DFT results

At the HSE06+D3(BJ) level, C<sub>3</sub>H<sub>3</sub>IN<sub>2</sub>O<sub>3</sub> [#11] (at a pressure of 1.5 GPa) shows a theoretical bandgap energy of 3.67 eV.

Experiment gives unstrained CoPt (phase not stated) a band gap of 0 eV (metallic, no gap). According to OFR2, fct CoPt (biaxially strained by -1.5% in the (001) plane) has a theoretical bandgap energy of 0.00 eV.

At the HSE06@PBE level, O2 Sn1 Zn1 [#59] (remark: doubtful: the k-points may have missed a band edge, or a crossing of bands) shows a theoretical bandgap energy of 1.70 eV.

In the lab, unstrained TiSe2 (1T, normal state (1x1x1), P-3m1) shows a band gap of 0.07 eV (300 K, earlier equilibrium experiments). According to rev-vdW-DF2, 1T-titanium diselenide [#164] (+1.5% strain along [11-20], no Poisson relaxation) has a theoretical bandgap energy of 0.00 eV.